First-principles data

With r2SCAN+rVV10, we obtain for WTaTe4 (space group #31) a magnetic moment of 0.0 μB per atom.
Calculations on MgV2O6 (space group P-1) with r2SCAN yield a volume of 11 Å³ per atom. As measured, MgV2O6 (C2/m) has a volume of 11.28 Å³/atom (diffraction).
Calculations on the (111) surface plane of CuPt6Mn (space group #225) with r2SCAN (remark: on the Pt3Cu side of (111), C next to Pt, H to Cu and Pt) yield an energy of CH4's fragments side by side in r2SCAN of 0.16 eV.
With r2SCAN, we obtain for the (130) surface plane of CuTi2N (space group #63) a surface energy of 2.0 J/m².
With r2SCAN+rVV10, we obtain for Li2Co3NbO8 (space group P63mc) a bulk modulus of 190 GPa.
With r2SCAN+U with independent particles and HSE06's gap, we obtain for Cs2MnF4 (cesium tetrafluoromanganate(II)) (space group #139) (gap: HSE06, wavelength: 589, thickness: 500) a spread of the onset of absorption between polarisations of 0.10 eV, an absorption coefficient at 589 nm of 0.00 per μm, a limiting solar efficiency of a film 500 nm thick of 0.0 %, an electronic permittivity by independent particles of 2.40 and a Abbe number of 72.5.
With HSE06+D3, we obtain for CdSbP (space group I212121) a formation energy of 0.0 eV per atom.
With r2SCAN+rVV10, we obtain for the (10-14) surface plane of Bi2Se (space group #164) a surface energy of 0.4 J/m².
Calculations on the (100) surface of AgPb2 (space group I4/mcm) with r2SCAN yield a work function of 3.9 eV.
With r2SCAN+U+rVV10, we obtain for double perovskite CrMn2SbO6 a bulk modulus of 199 GPa.
With r2SCAN+U, we obtain for Mo8Ga7MnO32 (space group #42) a bulk modulus of 217 GPa.
Calculations on the (112) surface plane of GaZn3Ti4 (space group #47) with r2SCAN yield a work function of 4.3 eV.